HgSO4 (mercury(II) sulfate) (#31) / PBE / density ρ: 5.875 g/cm3; vs lab value: density = 6.47 g/cm³ (orthorhombic, 298 K)
NbMoN2 (Pmm2) / PBEsol / density of states within about 0.2 eV of the Fermi energy: 0.394 states/eV per atom / Fermi-surface average of v_F: 4.625 10⁵ m/s
NaScPBr (R3m) / PBE / bulk modulus K: 35 GPa
Mn6AlSi (#200) / SevenNet-l3i5 (machine-learned potential) / cell volume per atom: 11.3 Å^3/atom
β-quartz GeO2 (P6222) / PBE / theoretical lowest direct band-gap energy E_dir: 2.897 eV; vs lab value: GeO2 (rutile, P42/mnm): band gap = 4.68 eV
WP (I41md) / PBE / cell volume per atom: 14.7 Å^3/atom; vs lab value: WP (Pnma): volume = 14.39 Å³/atom (diffraction)
Co6Ag (#164) / PET-OMat-S (machine-learned potential) (remark: without LO-TO splitting) / highest optical phonon frequency at Γ: 288 cm-1
Nb2CN (R-3m), -1.5% biaxial strain in the (10-10) plane / PBEsol / theoretical bandgap: 0.00 eV
Ag5Ti2F13 (C2/m), +1.5% biaxial strain in the (001) plane / RPBE (remark: doubtful) / CBM effective mass: 2.94 m0
Mg2AlTaO6 (#225) / PBEsol / lowest optical-branch frequency at the BZ center (negative for an imaginary mode): -310.9 cm-1 / average high-frequency dielectric constant: 4.463 / isotropically averaged refractive index n(λ → ∞): 2.113 / refractive index difference n_e − n_o: 0.000
LiAlZr2O6 (P4/mmm) / SevenNet-0 (machine-learned potential) / E_form: -2.24 eV/atom
delta′-niobium mononitride (#194), +2% uniaxial deformation along [0001] / PBE / lowest optical-branch frequency at the BZ center (negative for an imaginary mode): 166.8 cm-1